First-principles data

Calculations on BaSn3 [P63/mmc] with MACE-MPA-0 (machine-learned potential) yield an energy of formation of -0.5 eV per atom. As measured, it has a formation enthalpy of -194.6 kJ/mol, or -0.5042 eV/atom. Calculations on epsilon-TaN [P-62m, hexagonal] with DFT (PBE) yield a density of states within about 0.4 eV of the Fermi level of 0.112 states/eV per atom. Calculations on the (100) surface plane of ordered Mg0.8Cd0.2S [I-4m2, tetragonal] (8.1 Å thin film) with DFT (PBEsol) yield an electron affinity of 3.5 eV. Calculations on the (11-20) surface plane of ordered InP0.5Sb0.5 [P3m1, trigonal] (6.5 Å thin film) with DFT (LDA) yield a calculated band gap of 0.6 eV. With DFT (PBE), we obtain for Hf substituting for Nb in KNbO3 [Pm] (under +2.25% of biaxial strain in the (001) plane, 1 in 6) (remark: doubtful: the moment doesn't fit the electron count, so bands are partly filled on this k-mesh) a net spin moment of the cell of 0.552 μB and a largest spin moment on one atom of 0.039 μB. Calculations on a neutral Ti vacancy in HfZrTiN3 [P3m1] (24-atom cell, from the pure elements) with DFT (PBEsol) yield a defect formation energy of 3.6 eV. Calculations on ErVO4 [I4_1/amd, tetragonal] with DFT (PBE) yield a volume of 13 Å³ per atom. Experiment gives ErVO4 (I41/amd) a volume of 13.17 Å³/atom (diffraction). With WC, we obtain for the (100) surface plane of ordered CdSe0.5Te0.5 [P4/nmm, tetragonal] (6.3 Å thin film) (remark: doubtful: it includes the strain energy of another functional's geometry) a surface energy of 0.6 J/m².